DFT results

At the rVV10 level, CTe2 [Pa-3] shows a calculated min. direct gap of 1.153 eV.
At the GW (G0W0 from r2SCAN) level, C10H16N2O8Pd [P1] (0.5 GPa) shows a calculated min. direct gap of 5.499 eV.
At the HSE06+D3 level, rhombohedral Bi2Te3 (uniaxial [0001] strain of +1.6%) shows a calculated min. direct gap of 0.933 eV, a reciprocal of the direction-averaged inverse hole effective mass of 0.221 m0, a strain energy of 0.712 meV/atom and a σ (uniaxial, tension positive) of 0.361 GPa. Experimentally, unstrained Bi2Te3 (R-3m) has a smallest direct gap of 0.18 eV and a hole mass of 0.2 m_e (300 K).
At the MGGAC level, SnTiBr6 [Fm-3m] shows a calculated min. direct gap of 1.498 eV.
According to AM05, zircon-type ScVO4 [I41/amd] (-1.2% uniaxial strain along [001]) has a calculated min. direct gap of 2.732 eV. As measured, unstrained ScVO4 (I41/amd) has an optical gap of 3.49 eV (77 K, lowest band of the luminescence excitation spectrum).
At the GW (G0W0 from r2SCAN) level, GaSbO4 [C2/m] (+1.5% shear strain between [010] and [001]) shows a calculated min. direct gap of 3.922 eV.
According to r2SCANh, C9H5N [P-1] (biaxial ε_∥ = -1.5%, (001) plane) has a calculated min. direct gap of 3.717 eV.
At the DD-r2SCANH level, CaInGaTe4 [I-4] shows a calculated min. direct gap of 1.506 eV.
According to hybrid DFT (HSE06), InAl3N2P2 [P3m1] (at the lattice parameters of GaAl3N2P2) has a calculated min. direct gap of 0.507 eV.
At the r2SCAN+D3(BJ) level, HfS2O6 [P-3m1] shows a calculated min. direct gap of 4.862 eV.
At the mTASK level, B6P5Sb [Cm] shows a calculated min. direct gap of 1.006 eV.
At the hybrid DFT (HSE06) level, NaTaO3 [Pm-3m] (at the lattice parameters of NaUO3) shows a calculated min. direct gap of 3.748 eV. Experiment gives unstrained NaTaO3 (orthorhombic, Pnma) a band gap of 4.1 eV (direct).
According to GW (G0W0 from PBEsol), SnPtS4 [P3m1] (biaxial ε_∥ = -2%, (0001) plane) has a calculated min. direct gap of 2.222 eV.
At the hybrid DFT (HSE06) level, BaCa3Ge4O12 [Pm] shows a calculated min. direct gap of 3.046 eV.
According to DD-PBE0, BaPb2GaO4F [I4/mcm] has a calculated min. direct gap of 3.290 eV.
At the vdW-DF3-opt1 level, W2MoSe6 [P-6m2] shows a calculated min. direct gap of 1.353 eV.
According to hybrid DFT (HSE06), AuTlCl4 [C2/m] has a calculated min. direct gap of 2.338 eV.
According to DD-r2SCANH, C6Al2Cl10N2S4 [P-1] has a calculated min. direct gap of 2.520 eV.
At the SCAN+rVV10 level, PbCd3Te4 [R3m] (at the lattice parameters of PbZn3Te4) shows a calculated min. direct gap of 1.467 eV.
According to HSE06@PBE, Ga4AlAs5 [I-4] has a calculated min. direct gap of 1.532 eV. In the lab, Al0.2Ga0.8As (alloy, F-43m) shows a band gap of 1.7 eV (film, host layers of quantum well solar cell).
According to DFT-PBEsol, Li2Ta2SeTe3 [P3m1] has a calculated min. direct gap of 0.877 eV.
According to DD-r2SCANH, C6H6F8O6 [C2/c] has a calculated min. direct gap of 9.994 eV.
According to GW (G0W0 from r2SCAN), Ga6S2OSe6 [Imm2] has a calculated min. direct gap of 3.092 eV.
According to hybrid DFT (HSE06), CsRb2Au3Sb2 [R-3m] (at the lattice parameters of CsK2Au3Sb2) has a calculated min. direct gap of 1.682 eV and a median optical transition energy of 3.748 eV.
According to hybrid DFT (HSE06), RbCdInI4Br2 [C2] (under biaxial strain of +1.5% in the (001) plane, other dimensions fixed) has a calculated min. direct gap of 3.023 eV, a strain energy of 1.892 meV/atom and a half-trace of the in-plane stress tensor (compression negative) of 0.506 GPa.
At the r2SCANh level, AgAuCl4 [C2/m] (uniaxial [001] strain of +1.5%) shows a calculated min. direct gap of 1.861 eV.
At the hybrid DFT (HSE06) level, Pb3Cd2Se5 [R-3m] shows a calculated min. direct gap of 1.120 eV.
According to GW (G0W0 from r2SCAN), W3MoO12 [I4mm] has a calculated min. direct gap of 1.093 eV and a median optical transition energy of 5.368 eV.
At the WC level, SiC [Pnnm] shows a calculated min. direct gap of 1.027 eV. When SiC (cubic, F-43m) is measured, the smallest direct gap is 6.0 eV (300 K).
At the rVV10 level, C7H8O2Se [P-1] shows a calculated min. direct gap of 2.296 eV.
At the r2SCAN0 level, B4N3P [Amm2] shows a calculated min. direct gap of 2.239 eV.
At the DFT-PBEsol level, Pb4MgS3Se2 [I4mm] (shear strain of +1.5% between the [100] and [001] directions) shows a calculated min. direct gap of 0.488 eV.